We ran GLLB-SC on half-Heusler PtTiGe and found that its calculated minimum direct energy gap is 2.305 eV.

We ran RS-DDH+SOC on RbCs3Se2 (P-4m2) and found that its calculated minimum direct energy gap is 3.537 eV.

We ran HISS+SOC on Ba4Li3AgSb4 (Imm2) and found that its calculated minimum direct energy gap is 1.324 eV.

We ran hybrid DFT (HSE06) on AgMgCsTe2 (I-4m2) and found that its calculated minimum direct energy gap is 2.462 eV and its hole eff. mass (directional harmonic avg.) is 0.517 m0.

We ran hybrid DFT (HSE06) on Al5InPAs5 (Pmm2) (external pressure of 2 GPa) and found that its calculated minimum direct energy gap is 2.036 eV.

When Cs4TeSe (P4/mmm) is calculated with HISS+SOC, the calculated minimum direct energy gap is 2.702 eV, the G_H is 4.99 GPa, the isotropic Young's modulus in the Voigt–Reuss–Hill (VRH) scheme is 13.18 GPa, the elastic modulus C11 is 18.45 GPa, the elastic modulus C12 is 9.63 GPa and the elastic modulus C13 is 8.19 GPa.

We ran DD-RSH-CAM on N (P42/mnm) (at 1 GPa) and found that its calculated minimum direct energy gap is 14.10 eV. Experimentally, N2 (Pa-3) has an optical gap of 8.5 eV (film, 6 K, VUV absorption).

We ran mBJ on FeB2 (Pnma) (at 5 GPa) and found that its calculated minimum direct energy gap is 0.826 eV.

When YScSe3 (P21/m) (in the unit cell of ScBiSe3) is calculated with GLLB-SC, the calculated minimum direct energy gap is 2.521 eV.

We ran HISS on Al6PAs3Sb2 (P3m1) (in the unit cell of Ga6PAs3Sb2) and found that its calculated minimum direct energy gap is 1.532 eV.

When AlB2P3 (P3m1) (external pressure of 12 GPa) is calculated with hybrid DFT (HSE06), the calculated minimum direct energy gap is 1.982 eV.

We ran r²SCANh on Zn3SSeTe (Cm) and found that its calculated minimum direct energy gap is 2.208 eV.

We ran r²SCAN+D3(BJ) on Se5S3 (P1) (at 6 GPa) and found that its calculated minimum direct energy gap is 1.219 eV.

When Ga2SSe2 (Imm2) (ε_biax = +2% in the (001) plane) is calculated with hybrid DFT (HSE06), the calculated minimum direct energy gap is 2.395 eV.

We ran hybrid DFT (HSE06) on Cu2ZnSnS4 (I-42m) (+3% uniaxial strain along [100], other dimensions held) and found that its calculated minimum direct energy gap is 1.034 eV.

When Pb2GeSSe2 (Imm2) (on the lattice of Pb2SnSSe2) is calculated with hybrid DFT (HSE06), the calculated minimum direct energy gap is 0.967 eV.